Simulation summary

According to PET-OMat-S (machine-learned potential), CrWRh10 [Cm] has a V/N of 14 Å³ per atom.
According to DFT-LDA, IrRu3 [Pm-3m] has a V/N of 13 Å³ per atom.
At the r2SCAN meta-GGA level, Ni6HfGe4 [P-6m2] shows a V/N of 13 Å³ per atom.
At the MACE-MPA-0 (machine-learned potential) level, Pb4Hg2SeTe5 [Cm] shows a V/N of 39 Å³ per atom.
According to PET-MAD-S 1.6 (machine-learned potential), In2Ga4AlSb7 [R3m] has a V/N of 31 Å³ per atom.
According to rMS-RPBEl, infinite-layer CaFeO2 [P4/mmm] has a V/N of 13 Å³ per atom. In experiments on it, the volume is 12.69 Å³/atom (diffraction).
According to r2SCAN meta-GGA, TiRuSi [Pnma] (-2% uniaxial strain along [010]) has a V/N of 14 Å³ per atom. In experiments on unstrained TiRuSi (Ima2), the volume is 14.16 Å³/atom (diffraction).
At the PET-OMat-S (machine-learned potential) level, PbSi5 [Fmm2] (P = 1 GPa) shows a V/N of 24 Å³ per atom.